{"formula": "Sb2STe2", "case": "Bi_{Te} center (site 1 of 4) in a sheet, site fraction 1/8", "xc": "r2SCAN", "calculated widest gap near the Fermi level [eV]": 0.769, "calculated gap between filled and empty levels [eV]": 0.000}
{"formula": "Ba2SrTi3O9", "sg": "No. 8", "case": "K_{Ba} center, site fraction 1/4", "xc": "HSE06", "calculated widest gap near the Fermi level [eV]": 3.327, "calculated gap between filled and empty levels [eV]": 0.000}
{"formula": "Mg3NiO4", "sg": "No. 65", "xc": "r2SCAN50", "calculated widest gap near the Fermi level [eV]": 9.385, "calculated gap between filled and empty levels [eV]": 9.385, "largest spin moment on one atom [μB]": 1.831}
{"formula": "Pd2TlSe3", "sg": "P-3m1", "xc": "BEEF-vdW", "remark": "doubtful", "calculated widest gap near the Fermi level [eV]": 0.351, "calculated gap between filled and empty levels [eV]": 0.351}
{"formula": "HfTi2O6", "sg": "No. 1", "case": "Li_{i}^× center, 36 atoms/cell", "xc": "LDA", "calculated widest gap near the Fermi level [eV]": 2.426, "calculated gap between filled and empty levels [eV]": 0.098}
{"formula": "half-Heusler HfRhAs", "case": "Sc_{Hf} center, site fraction 1/8", "xc": "LDA", "calculated widest gap near the Fermi level [eV]": 0.534, "calculated gap between filled and empty levels [eV]": 0.000}
{"formula": "KLiZnTe2", "sg": "No. 119", "case": "Te_{Zn}^× center, 25 atoms/cell", "xc": "HSE06", "calculated widest gap near the Fermi level [eV]": 1.448, "calculated gap between filled and empty levels [eV]": 1.448}
{"formula": "cubic Gd2O3", "xc": "HISS", "calculated widest gap near the Fermi level [eV]": 5.737, "calculated gap between filled and empty levels [eV]": 5.737, "largest spin moment on one atom [μB]": 6.934, "experiment": "band gap 5.4 eV (at an unstated temperature)"}